Simulation summary

Q: What does DFT (PBE) give for Mn3SeO6 (R3) (on the lattice of Mn3TeO6)?
A: The maximum local spin moment is 4.754 Bohr magnetons.

Q: What does DFT (PBE) give for a sheet of AuGaBr4?
A: The conduction band minimum below the vacuum level is 4.80 eV.

Task: estimate the DFT (r2SCAN) result for FeCoNi2 (P-3m1).
Answer: atomic volume 10.9 Å^3/atom

Task: estimate the GW (G0W0 from PBE) result for MoSSe (P-6m2) (biaxial ε$_∥$ = -2%, (0001) plane).
Answer: calculated smallest valence-to-conduction band gap at the same k-point 1.538 eV

Q: What does PBEsol+D3 give for AlN (Fm-3m) (+1% [111] uniaxial strain)?
A: The atomic volume is 8.3 Å^3/atom.
Experiment gives unstrained AlN (P63mc) a volume of 10.43 Å³/atom (diffraction).

Q: What does MS2 give for low quartz (SiO$_2$) (biaxial ε$_∥$ = -2%, (0001) plane)?
A: The E(ε) − E(0) is 3.646 meV per atom and the mean in-plane stress (negative in compression) is -1.823 GPa.

Q: What does rVV10 give for Mo$_3$TiS$_5$Se$_3$ (P3m1) (with the lattice vectors of Hf$_3$TiS$_5$Se$_3$)?
A: The nearest-neighbor distance averaged over all atoms is 2.541 Å and the mean Mo-site bond distance (CN = 6) is 2.563 Å.

Q: What does DFT (PBEsol) give for MoAg (Cmmm) (biaxial ε$_∥$ = -0.8%, (100) plane)?
A: The density of states within about 0.2 eV of the Fermi energy is 0.657 states/eV per atom, the average Fermi velocity is 5.939 10⁵ m/s, the E(ε) − E(0) is 0.365 meV per atom and the mean in-plane stress (negative in compression) is -0.304 GPa.

Task: estimate the vdW-DF2 result for NaAgLi$_2$H$_8$N$_4$ (C2) (+2.4% [001] uniaxial strain).
Answer: calculated smallest valence-to-conduction band gap at the same k-point 2.837 eV

Task: estimate the GFN1-xTB (tight binding) result for SnSi$_2$Ge$_3$ (C222) (biaxial ε$_∥$ = -2%, (001) plane).
Answer: atomic volume 24.0 Å^3/atom

Q: What does DFT (PBE) give for CoNiSi$_2$ (P4/mmm)?
A: The formation energy from the elements is -0.35 eV atom⁻¹.

Task: estimate the DFT (PBEsol) result for HgBa2CuO4 (P4/mmm).
Answer: unit-cell parameter a 3.871 Å, lattice parameter c 9.626 Å, ρ 6.938 g/cm^3 and nearest-neighbor distance averaged over all atoms 2.150 Å
Experimentally, it has a = 3.878, c = 9.507 Å.